crystal, space group, system, functional, remark, result, measured
CaYAuAg (110), F-43m, 10.1 Å thick film, vdW-DF-C09, doubtful: it includes the strain energy of another functional's geometry, surface energy 1.2 J/m2, -
LiCaN, P42/mmc, "neutral vacant Ca site (VCa), 24 atoms per supercell, pure elements as reference", DFT (r2SCAN), -, defect formation energy 5.2 eV, -
AuPb3, I-42m, -, hybrid DFT (HSE06), -, calculated band gap 0.0 eV, "band gap = 0 eV (a metal, no gap)"
MnRuIrGe, F-43m, "neutral Mn-on-Ru antisite (MnRu), supercell size: 32 atoms", DFT (PBEsol), doubtful, mean outward shift of the defect site's first shell of neighbours -0.028 Å; largest shift of a host atom 0.038 Å, -
Ca3Ag2, P4/mbm, "(100) surface, 12.0 Å film", vdW-DF-cx, -, work function 3.0 eV, -
IrCo2Ni, P-6m2, -, hybrid DFT (HSE06), -, density of states within about 0.2 eV of the Fermi level 0.304 states/eV per atom; spin polarisation near the Fermi level -23.50 %; largest spin moment on one atom 2.195 μB, -
SnSi3CGe3, Pmm2, "neutral vacant Ge site (VGe) (next to 2 Si and 2 Sn), supercell size: 32 atoms", DFT (r2SCAN), -, density of states within about 0.4 eV of the Fermi level 0.164 states/eV per atom, -
FeRhCo2, I-4m2, -, DFT (r2SCAN), -, calculated band gap 0.0 eV, -